Simulation summary

* lithium niobite (LiNbO2), at 1.5 gigapascals: mBJ electron effective mass 1.86 m0
* OPb, nanosheet, uniaxial Δa/a_0 = +1%, with a the shortest lattice vector: PBE0@PBE electron affinity 1.63 eV
* BiScSe2Te (space group R3m): DFT (LDA) electron effective mass 0.65 m0
* anti-bixbyite Mg3P2: DFT (PBE) crystal density 2.044 g/cm^3, nearest-neighbor distance averaged over all atoms 2.546 angstrom, unit cell dimension a 12.06 angstrom, mean distance d_avg of the 4 nearest atoms from the Mg site 2.593 angstrom; vs lab value: density 2.05 g/cm³, a = 12.02 Å (D5_3 (bixbyite type))
* HfZr2NbO8 (space group Pmm2): DFT (PBE) (remark: doubtful: it includes the strain energy of another functional's geometry) formation enthalpy -3.14 eV atom⁻¹
* Ge3N8Si3 (space group P-6), (0001) in-plane biaxial strain of -1.5%: DFT (PBE) (remark: doubtful) directionally averaged hole effective mass (harmonic mean) 1.415 m0
* O4SiTe (space group Cmmm): DFT (PBEsol) (remark: doubtful: the gap is so narrow that the bands may be inverted) electron effective mass 0.96 m0
* W4Ta (space group R-3m): SCAN cell volume per atom 15.8 Å³ per atom
* FeNi (space group R-3m): DFT (r2SCAN) (remark: doubtful: it includes the strain energy of another functional's geometry) formation enthalpy 0.01 eV atom⁻¹
* CrTiCN (space group R3m), on the lattice of VTiCN: SCAN density of states within about 0.2 eV of the Fermi energy 0.369 states/eV per atom, avg. Fermi velocity v_F 3.697 10⁵ m/s, spin polarization near the Fermi level 50.60 %, maximum local spin moment 2.423 μ_B
* O4SiSn (space group Cmmm), (001) in-plane biaxial strain of +0.8%: PET-OMAD-S (machine-learned potential) (remark: without LO-TO splitting) ω_max(Γ) 806 cm-1
* Rh: DFT (PBE) density of states within about 0.2 eV of the Fermi energy 1.404 states/eV per atom, avg. Fermi velocity v_F 5.784 10⁵ m/s
* rhombohedral AsF6K (space group R-3), +1.5% uniaxial strain parallel to [11-20]: DFT (PBE) cell volume per atom 15.5 Å³ per atom; vs lab value: unstrained AsF6K (R-3): volume 14.17 Å³/atom (291 K, diffraction)
* Cu2O4W (space group Fd-3m): DFT (PBEsol) (remark: without LO-TO splitting) ω_max(Γ) 775 cm-1
* GeRb2Se3 (space group C2/m), (001) in-plane biaxial strain of -1.5%: PBE0@PBE calculated lowest direct bandgap 3.125 eV
* Cd3HgTe4 (space group Pm): HSE06@PBE calculated E_gap 1.07 eV; vs lab value: Cd0.75Hg0.25Te (alloy, F-43m): optical gap 1.03 eV (film, electrodeposited, annealed at 300 C, optical absorption)